Simulation summary

Rh3AgGa2 (No. 123) by DFT (PBEsol) => average volume per atom 14.0 Å³/atom
ordered Sc0.4Ga0.2Al0.4N (No. 119) by PET-OMAD-S+D3(BJ) (machine-learned potential) => elastic stiffness constant C44 61.09 GPa, Hill-averaged Poisson ratio 0.346, vL (polycrystal) 8.003 km/s, isotropic aggregate VS 3.880 km/s, θD from elastic constants 569.4 K
Hf2SnS6 (P-3m1), at 1 GPa by PET-MAD-S 1.6+D3(BJ) (machine-learned potential) => average volume per atom 21.9 Å³/atom
K2Li2SnSe4 (No. 12) by WC (remark: doubtful) => harmonic mean of the directional hole effective masses 0.512 m0
Mg6CuGa2 (No. 189) by MS-B86bl => ΔEf -0.12 eV per atom
Rb2AcYS4 (No. 10) by DFT (r2SCAN) => harmonic mean of the directional hole effective masses 0.735 m0
Sc2N (No. 141) by DFT (r2SCAN) => density of electronic states g(E) within roughly 0.2 eV on either side of the Fermi level 0.935 states/eV per atom, free-carrier plasma energy averaged over all directions 2.459 eV, basal-plane Drude plasma energy ħω_p 2.240 eV, ωp ∥ c 2.848 eV, mean ρ0 × λ over crystal directions 18.68 10⁻¹⁶ Ω m², bulk resistivity × MFP, basal plane 19.79 10⁻¹⁶ Ω m²
Ca2Mn2Ge2C (No. 12) by HSE12s => calculated band gap Eg 0.00 eV
NiSiGe (F-43m) by DFT (r2SCAN) => electron-phonon interaction constant lambda 0.324, 300 K electron mean free path 11.34 nm
copper(I) tetrabromoaluminate (No. 82) by PET-MAD-S 1.6 (machine-learned potential) => polycrystalline shear modulus in the Voigt-Reuss-Hill approximation 7.95 GPa, E_VRH 19.41 GPa, elastic stiffness constant C11 17.59 GPa, elastic stiffness constant C12 4.23 GPa, elastic stiffness constant C13 10.96 GPa, elastic stiffness constant C33 23.25 GPa
In3AlN4 (P-43m), +1% biaxial strain in the (001) plane by PET-MAD-S 1.6 (machine-learned potential) => average volume per atom 14.2 Å³/atom
Ti2NbMoN2 (No. 44) by HISS => density of electronic states g(E) within roughly 0.2 eV on either side of the Fermi level 0.342 states/eV per atom
MgZnPb2Br8 (C2/m), -4.5% uniaxial strain along [010] by r2SCAN+D3(BJ) (remark: without LO-TO splitting) => maximum zone-center phonon frequency (no LO-TO splitting) 244 1/cm
ordered Mg0.25Zn0.75Se (No. 6) by DFT (r2SCAN) (remark: without LO-TO splitting) => maximum zone-center phonon frequency (no LO-TO splitting) 303 1/cm
Y4MnFeZn2C2 (I4/mmm) by PET-OMat-S (machine-learned potential) => θD from elastic constants 399.3 K
FeRhCoSi (No. 216) by HISS => calculated band gap Eg 0.00 eV
CuInSe2 (R3m) by DFT (PBEsol) (remark: without LO-TO splitting) => maximum zone-center phonon frequency (no LO-TO splitting) 225 1/cm [measured: CuInSe2 (I-42d): highest zone-centre phonon = 212 cm⁻¹ (unpolarised far-infrared reflectivity)]
Ga2S2Te (No. 109), -3% uniaxial strain along [100] by DFT (PBEsol) => low-frequency dielectric constant 9.7
Sr2SeF2 (No. 139) by DFT (r2SCAN) => wavenumber of the lowest-lying optical phonon at the Brillouin zone centre (negative if imaginary) 91.25 1/cm, relative permittivity εr (electronic contribution, averaged over directions) 3.669, n_avg (long-wavelength limit, mean over directions) 1.915, refractive index difference ne − no -0.164
BaAg2Si2 (No. 139), +1% biaxial strain in the (110) plane by PET-OMat-S (machine-learned potential) => strain energy 1.485 meV/atom, ⟨σ∥⟩ (tension positive) 1.040 GPa
Ba2N2H (No. 15), -1% biaxial strain in the (001) plane by DFT (r2SCAN) => average volume per atom 20.5 Å³/atom
Al2GeTe (No. 122), +0.75% shear strain between [100] and [001] by DFT (PBEsol) (remark: doubtful) => relative permittivity εr (electronic contribution, averaged over directions) 11.87, n_avg (long-wavelength limit, mean over directions) 3.445
CaZnSi (P63/mmc) by DFT (r2SCAN) (remark: without LO-TO splitting) => maximum zone-center phonon frequency (no LO-TO splitting) 324 1/cm
Sc3MgGa2 (No. 123) by DFT (r2SCAN) => ΔEf -0.47 eV per atom